Simulation summary

According to rev-vdW-DF2, Ti2In [Cmcm] (remark: doubtful: it includes the strain energy of another functional's geometry) has an E_f of -0.2 eV/atom.
At the RPA@r2SCAN level, L12 Pt₃Ga shows an E_f of -0.5 eV/atom. As measured, Pt3Ga (Pm-3m) has a formation enthalpy of -165 kJ/mol (powder, direct synthesis calorimetry at 1373 K).
According to MS1, CdPbZr6 [P4/mmm] (1 + 1 superlattice) (remark: doubtful: it includes the strain energy of another functional's geometry) has an E_f of -0.2 eV/atom.
According to r2SCAN meta-GGA, NbVMoAl [Ama2, no. 40] has an E_f of -0.2 eV/atom.
According to PET-MAD-S 1.6 (machine-learned potential), Au₂In₂Bi [P-3m1, no. 164] has an E_f of -0.2 eV/atom.
According to DFT (PBEsol), TaRuCoAl [F-43m, no. 216] has an E_f of -0.5 eV/atom.
According to DFT (PBEsol), Na2GeO3 [Cmc21] has an E_f of -1.8 eV/atom.
According to DFT (PBEsol), ZrNiAuAl [P-3m1, no. 164] has an E_f of -0.6 eV/atom.
At the HSE06 hybrid DFT level, Ta₄ReWMn₂ [Pmm2, no. 25] shows an E_f of 0.0 eV/atom.
According to r2SCAN+D3(BJ), TiSeHBr [R3m, no. 160] has an E_f of -1.1 eV/atom.
According to BLYP, HgGeSb₂ [I-42d, no. 122] (remark: doubtful: it includes the strain energy of another functional's geometry) has an E_f of 0.1 eV/atom.
At the MACE-MPA-0 (machine-learned potential) level, Cr₂B₃ [Cmcm, no. 63] shows an E_f of -0.4 eV/atom.